Computed values

DFT-HSE06 predicts that Zn3Ni2Rh [P4/mmm] has a mean atomic volume of 12.4 Å³/atom.
rVV10 predicts that MoTiW2S8 [Pmm2] has a mean atomic volume of 18.8 Å³/atom.
DFT-r2SCAN predicts that calcium fluorotitanate [Fm-3m] has a mean atomic volume of 17.5 Å³/atom. In the lab, CaTiF6 (R-3m) shows a volume of 16.99 Å³/atom (diffraction).
PET-MAD-S 1.6 (machine-learned potential) gives ordered Hf0.5Ti0.5GeO4 [Cmmm] a mean atomic volume of 10.4 Å³/atom.
DFT-r2SCAN predicts that In2V3TiC2 [P3m1] has a mean atomic volume of 13.6 Å³/atom.
DFT (LDA) predicts that ZnPtHfMg [F-43m] has a mean atomic volume of 16.2 Å³/atom.
r2SCAN+rVV10 predicts that Ca4NPTe [Cmcm] has a mean atomic volume of 23.9 Å³/atom.
SevenNet-l3i5 (machine-learned potential) predicts that Ag2CdSnS2Se2 [Fmm2] has a mean atomic volume of 27.1 Å³/atom.